First-principles data

Crystal  Symmetry  System  measured  Functional  Remark  Result
MgLi2SiTe4  I-42m  -  -  r²SCAN0  -  calculated smallest direct gap 3.117 eV
PtSnS2Se2  Pm, #6  at p = 6 GPa  -  rVV10  without LO-TO splitting  highest optical phonon frequency at Γ 310 1/cm
In4SbBi3  P-43m, #215  -  -  HSE12s  without LO-TO splitting  highest optical phonon frequency at Γ 163 1/cm
Mg4LaZn3  P4/mmm, #123  -  -  PET-MAD-S 1.6 (machine-learned potential)  -  formation energy -0.18 eV per atom
Mg3Zr  P4/mmm, #123  -  -  SCAN+rVV10  -  formation energy 0.00 eV per atom
double perovskite barium zinc tungstate  -  -  a = 8.118 Å (powder XRD)  PBEsol  -  a 8.089 Å; D_calc 7.779 g cm⁻³; avg. NN distance rNN 2.135 Å
chalcopyrite CuTlTe2  -  under biaxial strain of -1% in the (001) plane  -  PBEsol  -  volume per atom 30.4 Å³/atom
Rb2InScS4  P-3m1, #164  -  -  SCAN+rVV10  doubtful  direction-averaged hole mass mh (harmonic mean) 0.622 m0
cesium nitrate  R3m, #160  -  -  MACE-MPA-0 (machine-learned potential)  -  lowest optical-branch frequency at the BZ center (negative for an imaginary mode) 84.12 1/cm
Cu2CdSiTe3S  Cm, #8  -  -  MACE-MPA-0+D3(BJ) (machine-learned potential)  -  formation energy -0.20 eV per atom
potassium tantalate  Pm-3m, #221  -  band gap = 3.5 eV (powder, diffuse reflectance)  HSEsol  -  calculated Eg 3.41 eV
strontium gallium tantalate  C2/m, #12  -  Sr2GaTaO6 (I4/m): volume = 12.27 Å³/atom (298 K, diffraction)  PET-OMAD-S (machine-learned potential)  -  volume per atom 12.2 Å³/atom
LiAgAl2S4  I-4, #82  same cell size and shape as LiAgAl2Se4  -  HSE06  -  calculated smallest direct gap 3.561 eV
CdHg4Se5  I-4m2, #119  -  -  PBE0+SOC  -  calculated Eg 0.50 eV
Y2AsTe  R-3m, #166  same cell size and shape as Sc2AsTe  -  r²SCAN  without LO-TO splitting  highest optical phonon frequency at Γ 262 1/cm
Al3Ga2N4P  Imm2, #44  -  -  PET-OMat-S (machine-learned potential)  -  volume per atom 12.5 Å³/atom
B2 strontium oxide  -  -  SrO (Fm-3m): volume = 14.99 Å³/atom (diffraction)  PBEsol  -  volume per atom 14.6 Å³/atom
Zn2SCl2  P-3m1  -  -  PBEsol+D3  -  lowest optical-branch frequency at the BZ center (negative for an imaginary mode) 79.93 1/cm
Ru2Al3  I4/mmm, #139  -  -  revTPSS  -  DOS within ~0.2 eV of EF 0.274 states/eV per atom
SrVNiAs2  I-4m2  -  -  MACE-MPA-0 (machine-learned potential)  -  lowest optical-branch frequency at the BZ center (negative for an imaginary mode) 84.63 1/cm
SrNiGaGe2  I4mm, #107  -  -  MACE-MPA-0 (machine-learned potential)  -  lowest optical-branch frequency at the BZ center (negative for an imaginary mode) 89.42 1/cm
RuNiCu2Al4  Pmmm, #47  -  -  r²SCAN  -  formation energy -0.51 eV per atom
RuAl2  Fddd  -1.5% uniaxial strain along [010]  -  MACE-MPA-0 (machine-learned potential)  without LO-TO splitting  highest optical phonon frequency at Γ 379 1/cm
TlAsF6  R-3  -  -  PET-OMat-S (machine-learned potential)  -  volume per atom 16.8 Å³/atom
In3AlAs2Sb2  P3m1  -2% uniaxial strain along [0001]  -  r²SCAN  -  a 4.410 Å; lattice parameter c 14.23 Å; D_calc 5.300 g cm⁻³; avg. NN distance rNN 2.637 Å; min. Sb–1NN distance 2.753 Å; longest center-to-vertex distance in the Sb coordination polyhedron 2.805 Å
HfAl2  P6/mmm, #191  -  -  BLYP  -  K0 99 GPa
TaCdAg  P4/nmm  -  -  PET-OMat-S (machine-learned potential)  -  volume per atom 18.8 Å³/atom
Ag3BiTe4  I-42m, #121  -  -  r²SCAN  -  formation energy -0.04 eV per atom
La2Ag3Al  Cm, #8  -  -  r²SCAN  -  D_calc 7.175 g cm⁻³; avg. NN distance rNN 2.877 Å; a 10.86 Å; unit-cell parameter b 4.736 Å; lattice parameter c 7.523 Å; conventional-cell β 131.3 deg
Sc2MoAlGa2  C2/m, #12  -  -  PBEsol  -  polycrystalline longitudinal elastic wave velocity vl 6.037 km s⁻¹; isotropic aggregate VS 3.469 km s⁻¹; Debye temperature derived from elastic moduli 443.6 K
In3GaPSb3  Pm, #6  -  -  optB88-vdW  -  calculated Eg 0.00 eV
TiAuInGa  Pmmm, #47  -  -  r²SCAN+SOC  -  volume per atom 17.5 Å³/atom